Q: What does HISS+SOC give for the (100) surface of In2TeS4 in I4/m (3.6 Å film)?
A: The calculated band gap is 0.64 eV.

Task: estimate the SCAN result for cubic ZrFe₂Zn₂₀ in No. 227.
Answer: calculated band gap 0.00 eV

Task: estimate the hybrid DFT (HSE06) result for GaAlBP3 in Imm2.
Answer: calculated band gap 1.50 eV

Q: What does DFT (LDA) give for the (110) facet of orthorhombic Ni₂Zr₂Ge₃ in No. 63 (7.6 Å thick layer)?
A: The calculated band gap is 0.00 eV.

Q: What does hybrid DFT (HSE06) give for the (010) facet of monoclinic NaNiO₂ in No. 14 (6.0 Å thick layer)?
A: The calculated band gap is 1.99 eV.

Task: estimate the DFT (r2SCAN) result for the (100) surface of La2AgGa2 in P4/mbm (10.6 Å film).
Answer: calculated band gap 0.00 eV

Task: estimate the HSE06+D3(BJ) result for a two-dimensional (2D) nanosheet of monoclinic ordered InSbSe₁.₅Te₁.₅ in No. 12 (2-layer stack).
Answer: calculated band gap 0.92 eV

Q: What does DFT (LDA) give for the (001) facet of CrB-type SrGe (14.5 Å thick layer)?
A: The calculated band gap is 0.00 eV.

Task: estimate the r²SCANh result for orthorhombic In₂GaBP₄ in No. 25.
Answer: calculated band gap 1.27 eV

Experiment gives bulk Ca2CuO3 (Immm) a band gap of 1.7 eV (electron spectroscopy).
Task: estimate the hybrid DFT (HSE06) result for the (100) facet of orthorhombic Ca₂CuO₃ in No. 71 (9.7 Å thick layer).
Answer: calculated band gap 0.00 eV

Task: estimate the HISS+SOC result for cubic TiIrCuAl in No. 216.
Answer: calculated band gap 0.00 eV

Q: What does hybrid DFT (HSE06) give for the (100) surface of BaTiNiAs2 in I-4m2 (8.0 Å film)?
A: The calculated band gap is 0.00 eV.

Task: estimate the v2-sregTM result for orthorhombic Sc₂Pt₄AlGe in No. 38.
Answer: calculated band gap 0.00 eV

Q: What does hybrid DFT (HSE06) give for the (112̄0) facet of trigonal PbMn₂Cl₆ in No. 162 (9.7 Å thick layer)?
A: The calculated band gap is 4.13 eV.

Q: What does DFT (r2SCAN) give for monoclinic Ca₂Au₂Al in No. 15?
A: The calculated band gap is 0.00 eV.

Task: estimate the hybrid DFT (HSE06) result for the (100) facet of tetragonal BaCaPb in No. 129 (10.5 Å thick layer).
Answer: calculated band gap 0.29 eV